Formula & Symmetry & System & Functional & Calculated band-gap energy [eV] & lab value \\
\hline
monoclinic NbTaAl$_2$S$_8$ & C2 & (001)-plane biaxial strain: +3%, cell clamped out of plane & HSE06@PBE & 2.68 & - \\
tetragonal NiCo$_2$Fe$_3$ & P4/mmm & (001)-plane biaxial strain: +3% & GGA-PBE & 0.00 & - \\
orthorhombic MoWGeSi$_3$ & Amm2 & - & PBEsol+SOC & 0.00 & - \\
orthorhombic PdNaKF$_4$ & Fmm2 & - & GGA-PBEsol & 0.00 & - \\
tetragonal lanthanum(III) phosphate & I4$_1$/amd & - & HSE06@PBE & 7.87 & LaPO4 (P21/c): band gap = 8.7 eV \\
monoclinic zinc metasilicate & C2/m & uniaxial strain ε = +1% along [010] & HSE06@PBE & 4.50 & - \\
Nb2O5 & Pmmn & on the lattice of V2O5 & GGA-PBEsol & 2.28 & unstrained Nb2O5 (amorphous): band gap = 3.4 eV \\
ScNbO4 & P-4m2 & - & TPSS & 1.92 & ScNbO4 (monoclinic wolframite-type, P2/c): band gap = 4.8 eV (powder, UV-vis diffuse reflectance) \\
MoWS$_4$ & - & two-dimensional crystal & SCAN & 1.80 & - \\
AgP2 & P21/c & - & HSE03 & 1.12 & - \\
K2SnCl6 & Fm-3m & at 1 GPa & HSE & 3.64 & - \\
orthorhombic Ni$_2$ZnO$_4$ & Imma & uniaxial strain ε = -1.5% along [100] & GGA-PBEsol & 0.00 & - \\